First-principles data

Task: estimate the DFT (PBEsol) result for YCuMnGe2 [I-4m2] (-1.5% uniaxial strain along [110]) (remark: without LO-TO splitting).
Answer: highest zone-center phonon 273 cm⁻¹

Task: estimate the r2SCAN meta-GGA result for Mg2SiGeSe6 [R3].
Answer: hole mass (harmonic mean over directions) 0.523 m_e, highest zone-centre vibration of the computed cell 336.3 cm⁻¹ and energy of mixing from MgGeSe3 and MgSiSe3 in the R-3 structure 0.866 meV/atom

Q: What does DFT (PBEsol) give for MgIr2Ga [P4/mmm, No. 123]?
A: The bulk modulus is 207 GPa.

As measured, unstrained PbO2 (Pbcn) has a volume of 13.49 Å³/atom (diffraction).
Task: estimate the vdW-DF3-opt2 result for alpha-PbO2 [Pbcn] (+0.5% uniaxial strain along [100]).
Answer: volume 14 Å³ per atom

Task: estimate the DFT (PBEsol) result for Co2NiZnN [P4/mmm, No. 123].
Answer: magnetic moment 0.2 μB per atom

Task: estimate the r2SCAN-L result for TiHf2Ga [P4/mmm, No. 123].
Answer: volume 19 Å³ per atom

Task: estimate the PET-OMat-S (machine-learned potential) result for Zn5S3Te2 [C2, No. 5] (under uniaxial strain of -1.5% in the [010] direction) (remark: without LO-TO splitting).
Answer: highest zone-center phonon 291 cm⁻¹

Task: estimate the HISS result for CaZn4S5 [I-4m2, No. 119] (in the unit cell of CaZn4Se5).
Answer: calculated band gap 3.1 eV

Q: What does PET-MAD-S 1.6 (machine-learned potential) give for PbGe3Si [Imm2, No. 44] (under uniaxial strain of -1.5% in the [010] direction)?
A: The lowest optical phonon at the zone centre (negative if imaginary) is 32.51 cm⁻¹.

Task: estimate the HSE06 hybrid DFT result for MnGaO3 [P63/mmc, No. 194] (remark: doubtful: the run may have ended in a false, metastable or unconverged electronic or spin state; without LO-TO splitting).
Answer: highest zone-center phonon 1415 cm⁻¹

Q: What does DFT (PBEsol) give for RbO3Cl [P21/m, No. 11]?
A: The elastic Debye temperature is 195.2 K.

Q: What does r2SCAN+D3(BJ)-ATM give for CuInSn [P42/mmc, No. 131]?
A: The volume is 21 Å³ per atom.

Q: What does DFT-LDA give for GaGeSb [R-3m, No. 166]?
A: The volume is 26 Å³ per atom.

Q: What does PET-MAD-S 1.6 (machine-learned potential) give for Na3PoF [Pm-3m, No. 221]?
A: The volume is 21 Å³ per atom.

Q: What does HSE06 hybrid DFT give for NaLi2LaBi2 [P-3m1, No. 164]?
A: The calculated smallest direct gap is 1.311 eV.

Task: estimate the r2SCAN meta-GGA result for TaAgCu2 [Fm-3m, No. 225].
Answer: electron-phonon coupling constant λ 0.357 and electrons' mean free path at 300 K 6.798 nm

Q: What does HSE06 hybrid DFT give for Nb3W5 [Im-3m, No. 229]?
A: The calculated band gap is 0.0 eV.

Task: estimate the r2SCAN meta-GGA result for CdSi [Cmcm, No. 63].
Answer: formation energy 0.3 eV per atom

Task: estimate the r2SCAN+rVV10 result for TaNbCo6 [Fm-3m, No. 225] (+3% (110) biaxial strain, out-of-plane dimension fixed).
Answer: calculated band gap 0.0 eV

Task: estimate the HSE06 hybrid DFT result for Ba3OTe2 [P-3m1, No. 164].
Answer: calculated smallest direct gap 2.475 eV

Task: estimate the DFT-LDA result for MgCd2STe2 [P3m1, No. 156].
Answer: volume 30 Å³ per atom

Q: What does v2-sregTM give for Pd2AuSn [Fm-3m]?
A: The density of states within about 0.2 eV of the Fermi level is 0.386 states/eV per atom and the mean Fermi velocity is 9.483 10⁵ m/s.

Q: What does r2SCAN meta-GGA give for Zn3GaAl [P63mc, No. 186]?
A: The lattice constant a is 2.809 Å, the lattice constant c is 22.39 Å, the density is 6.358 g/cm³ and the mean distance to the nearest neighbour is 2.737 Å.

Task: estimate the SCAN+rVV10 result for CuAl2-type Zr2Ni.
Answer: density of states within about 0.2 eV of the Fermi level 0.929 states/eV per atom